DFT results

Task: estimate the PET-OMAD-S (machine-learned potential) result for a (110)-oriented surface of CsCl-type TaMo (d_slab = 4.5 Å).
Answer: surface energy per unit area 2.84 J m-2

Q: What does GGA-PBEsol give for a neutral Al vacancy (site 6 of 6) in Ti2TaNbAl12 (space group Pmmm) (32-atom cell, from the pure elements)?
A: The ΔEf is 2.85 eV.

Task: estimate the r2SCAN+D3(BJ) result for triclinic ordered In₀.₆Al₀.₄As₀.₈Sb₀.₂ (space group No. 1).
Answer: hole effective mass (harmonic mean over directions) 0.133 m_e

Q: What does GGA-PBEsol give for a (110) thin film of InP (around 8 angstroms thick, outermost phosphorus swapped out for nitrogen)?
A: The E_vac − E_VBM is 4.87 eV.

Task: estimate the RPBE result for hexagonal ordered Ta₀.₅Nb₀.₅C (space group No. 187) (remark: doubtful: it includes the strain energy of another functional's geometry).
Answer: formation energy -0.22 eV/atom

Q: What does rev-vdW-DF2 give for a 2D slab of orthorhombic ordered Sn₀.₅Ge₀.₅Se (space group No. 26) (N = 2 layers) (remark: doubtful)?
A: The conduction band minimum below the vacuum level is 3.47 eV.

Task: estimate the GGA-PBEsol result for a (010)-oriented surface of orthorhombic ordered W₀.₂₅Mo₀.₇₅ (space group No. 65) (d_slab = 8.9 Å).
Answer: average distance from each atom to its closest neighbor 2.650 Å, z_max − z_min of the slab's atomic positions 6.531 Å and closest atom–atom distance 2.637 Å

Task: estimate the GGA-PBE result for a (110)-oriented surface of cubic diamond (C) (d_slab = 3.8 Å, hydrogen termination).
Answer: E_surf with the bulk solid and H₂ molecules as reference states -0.802 J m-2

Task: estimate the PBE+D3(BJ) result for a 2D slab of 6H-CdI₂ (space group No. 164) (1-layer).
Answer: average distance from each atom to its closest neighbor 3.002 Å, thickness excluding van der Waals radii 3.475 Å and cell length a 4.241 Å

Q: What does r²SCAN give for a sheet of 3R-NbS2 (space group R3m) (2 layers)?
A: The computed E_gap is 0.00 eV.
Experimentally, bulk NbS2 (2H, P63/mmc) has a band gap of 0 eV (a metal, no gap).

Q: What does DFT-LDA give for the (101) surface of Mg4SiGe (space group P4/mmm) (10.9 Å film)?
A: The surface energy per unit area is 0.69 J m-2.

Q: What does r2SCAN+rVV10 give for a neutral Nb interstitial in NbMoSe3Te (space group P3m1) (24-atom cell) (remark: doubtful: the average over energy may be far from the value at the Fermi level itself, and can even change the other way)?
A: The electronic density of states near the Fermi level (within about 0.4 eV) is 0.507 states/eV per atom.

Task: estimate the GGA-PBE result for the (110) surface of B2 MgY (space group Pm-3m) (16.1 Å film).
Answer: electronic density of states near the Fermi level (within about 0.2 eV) 1.342 states/eV per atom

Task: estimate the GGA-PBE result for a (10-10)-oriented surface of rhombohedral WTeO₆ (space group No. 148) (d_slab = 4.4 Å).
Answer: computed smallest direct gap 1.004 eV

Task: estimate the PET-OMat-S (machine-learned potential) result for substitutional antimony on the tin site (Sb(Sn)) in trigonal ordered Sn₀.₁₂₅Ge₀.₆₂₅Si₀.₂₅ (space group No. 156) (1 in every 4 substituted).
Answer: energy of substitution 0.25 eV

Task: estimate the r²SCAN result for the neutral rhenium vacancy (V(Re)) in cubic ReO₃ (32-atom simulation cell).
Answer: average outward displacement of the defect's nearest neighbors 0.111 Å and maximum change in position of a host atom 0.111 Å

Task: estimate the PET-MAD-S 1.6 (machine-learned potential) result for rhombohedral PbCdTe₂ (space group No. 166).
Answer: bulk modulus B 43 GPa

Task: estimate the GGA-PBE result for a (110)-oriented surface of CsCl-type SiRu (d_slab = 8.2 Å) (remark: doubtful: it includes the strain energy of another functional's geometry).
Answer: surface energy per unit area 1.57 J m-2

Q: What does GGA-PBE give for the neutral oxygen vacancy (V(O)) (next to 2 Ge and 1 Si) in monoclinic ordered Ge₀.₅Si₀.₅O₂ (space group No. 14) (36 atoms per supercell, pure elements as reference) (remark: doubtful: it includes the strain energy of another functional's geometry)?
A: The ΔEf is 4.40 eV.

Q: What does GGA-PBEsol give for Zr12Co2AlInSb2 (space group P-6)?
A: The electronic density of states near the Fermi level (within about 0.4 eV) is 0.954 states/eV per atom and the mixing enthalpy with respect to P-62m Zr₆CoAlSb and P-62m Zr₆CoInSb is 1.155 meV atom⁻¹.

Q: What does GGA-PBE give for substitutional bismuth on the zirconium site (Bi(Zr)) (site 2 of 2) in orthorhombic ordered Hf₀.₂₅Zr₀.₅Ti₀.₂₅N (space group No. 25) (doped with 25% bismuth)?
A: The cell length a is 3.253 Å, the b is 4.575 Å, the length of lattice vector c is 6.490 Å, the mean dopant-site bond length (CN = 6) is 2.401 Å and the ΔV/V (per-atom volumes) is 5.375 %.

Task: estimate the DFT-LDA result for a (001)-oriented surface of tetragonal InBi (space group No. 129) (d_slab = 15.0 Å).
Answer: work function φ 4.60 eV

Q: What does GGA-PBEsol give for a (010)-oriented surface of monoclinic Cd₅HgSe₃Te₃ (space group No. 8) (d_slab = 13.4 Å)?
A: The conduction band minimum below the vacuum level is 4.49 eV.

Task: estimate the DFT-LDA result for substitutional vanadium on the hafnium site in trigonal HfTe₂ (space group No. 164) (1 in every 9 substituted).
Answer: electronic density of states near the Fermi level (within about 0.4 eV) 0.419 states/eV per atom, M_tot per cell 0.000 μ_B and largest local spin magnetic moment μ_spin 0.001 μ_B

Q: What does GGA-PBEsol give for orthorhombic PtNiCu₂ (space group No. 25)?
A: The lowest optical phonon frequency at Γ (imaginary shown as negative) is 107.8 1/cm.

Q: What does GGA-PBE give for a neutral Al vacancy in HfAl (space group P4/mmm) (32-atom cell)?
A: The electronic density of states near the Fermi level (within about 0.4 eV) is 0.746 states/eV per atom.

Q: What does rev-vdW-DF2 give for rhombohedral GeBi₂Te₄ (space group No. 166)?
A: The computed largest gap near EF is 0.511 eV and the computed occupied-unoccupied gap is 0.511 eV.
Experimentally, it has a band gap of 0.2 eV.

Q: What does GGA-PBEsol give for Cl substituting for Se in a sheet of Ti4S4TeSe3 (1 in 9) (remark: doubtful)?
A: The work function φ is 5.35 eV.

Task: estimate the GGA-PBE result for orthorhombic MgMn₂Ir (space group No. 40) (remark: not the ground state).
Answer: cell length a 4.485 Å, b 9.659 Å, length of lattice vector c 5.565 Å, density 8.993 g/cc, average distance from each atom to its closest neighbor 2.689 Å and closest atom–atom distance 2.671 Å

Task: estimate the MACE-MPA-0+D3(BJ) (machine-learned potential) result for trirutile MgBi₂O₆.
Answer: volume per atom 13.1 Å³/atom

Q: What does GGA-PBEsol give for hexagonal RhCo₃ (space group No. 187)?
A: The cell length a is 2.553 Å and the length of lattice vector c is 8.072 Å.

Q: What does vdW-DF-C09 give for the (111) surface of Cu2O (space group Pn-3m) (4.9 Å film)?
A: The computed smallest direct gap is 0.878 eV.
When bulk Cu2O (Pn-3m) is measured, the band gap is 2.2 eV (direct).